Within HSE, HfGe2 in P6222 is found to have a volume of 18 A^3/atom. Experimentally, HfGe2 (Cmcm) has a volume of 18.03 Å³/atom (diffraction).

NbInSn in Cmcm was studied in PET-OMAD-S (machine-learned potential), where its volume equals 20 A^3/atom.

rhombohedral Bi in R-3m was studied in LDA, where its volume equals 33 A^3/atom. Experimentally, it has a volume of 35.38 Å³/atom (diffraction).

Within optPBE-vdW, Pd9InSn2 in P-3m1 is found to have a volume of 17 A^3/atom.

Ra2SrCaBr8 in C2/m (uniaxial strain ∥ [010]: +3%) was studied in r²SCAN, where its volume equals 37 A^3/atom.

Within PET-OMat-S (machine-learned potential), monoclinic Ga2O3 is found to have a volume of 11 A^3/atom. Experiment gives it a volume of 10.44 Å³/atom (273 K, diffraction).

Within SOGGA, K2S2O5 in P21/m is found to have a volume of 18 A^3/atom. Measurements on it find a volume of 17.50 Å³/atom (diffraction).

Within HSE, La2CuO4 in Cmce is found to have a volume of 14 A^3/atom. As measured, it has a volume of 13.63 Å³/atom (diffraction).

Within MS-PBEl, Rb2TeO2F4 in I4/m (uniaxial strain ∥ [001]: -2.4%) is found to have a volume of 21 A^3/atom.

Hf3MoN4 in I4/mmm was studied in r²SCAN, where its volume equals 11 A^3/atom.

Within MACE-MPA-0 (machine-learned potential), CrCuAl in P4/nmm is found to have a volume of 13 A^3/atom.

Ca4SSe3 in Cmmm was studied in PET-OMat-S (machine-learned potential), where its volume equals 26 A^3/atom.

ScSbSe3 in P21/m (uniaxial strain ∥ [100]: +1%) was studied in rVV10, where its volume equals 27 A^3/atom.

Within MACE-MPA-0 (machine-learned potential), Cu4ZrS4 in I-42m (-1.6% biaxial strain in the (110) plane) is found to have a volume of 18 A^3/atom.

Within EAM (force field), PdCu7 in Fm-3m is found to have a volume of 12 A^3/atom.

Within GGA-PBEsol, PdAuAgIn in Pmmm is found to have a volume of 17 A^3/atom.

Within PET-MAD-S 1.6 (machine-learned potential), Ta3Pt4Cu in Pmmm is found to have a volume of 16 A^3/atom.

B1 TaC was studied in BEEF-vdW, where its volume equals 11 A^3/atom. As measured, TaC (Fm-3m) has a volume of 11.04 Å³/atom (diffraction).

Within r²SCAN, Ge6SSe4Te in P3m1 (remark: doubtful: it relaxed to a cell whose proportions differ from the given one's by over 8%) is found to have a volume of 24 A^3/atom.

Within r²SCAN, Mg4SSeTe2 in P3m1 is found to have a volume of 29 A^3/atom.

PdCu4Sb in F-43m (at 12 GPa) was studied in LDA, where its volume equals 12 A^3/atom.

Within GGA-PBEsol, Pb5Si2C in P3m1 is found to have a volume of 26 A^3/atom.

Within BEEF-vdW, Pb2ZnO2Cl2 in C2/m is found to have a volume of 22 A^3/atom.

Within PET-OMat-S (machine-learned potential), MgNaAgSnS4 in I-4 is found to have a volume of 26 A^3/atom.